C15H8OCl4 (P1): theory against experiment

Volume
- calculated, r2SCAN+rVV10: 11.87 Å³/atom
- experiment: 12.71 Å³/atom (296 K, diffraction)